Zn3STe2 (space group P3m1) by SevenNet-0+D3(BJ) (machine-learned potential) → volume 25.2 Å³ per atom
Cs2NaNF6 (space group Fm-3m) by r²SCAN → volume 15.7 Å³ per atom
C8H6Br4 (space group #2), at 2 GPa by PET-OMAD-S+D3(BJ) (machine-learned potential) → volume 12.2 Å³ per atom [measured: C8H6Br4 (P-1) at ambient pressure: volume = 14.70 Å³/atom (100 K, diffraction)]
barium calcium oxide BaCaO2 (space group #129) by PBEsol → volume 18.2 Å³ per atom
C5H8F4N2O (space group #15), at 0.5 GPa by rVV10 → volume 8.4 Å³ per atom [measured: C5H8F4N2O (C2/c) at ambient pressure: volume = 9.04 Å³/atom (93 K, diffraction)]
Sn4S3Te (space group C2/m) by PET-OMat-S (machine-learned potential) → volume 26.8 Å³ per atom
Cd6Rh2Pt intermetallic (space group #164) by PBEsol → volume 17.4 Å³ per atom
Co3PtCu2 intermetallic (space group #38) by PBEsol → volume 11.6 Å³ per atom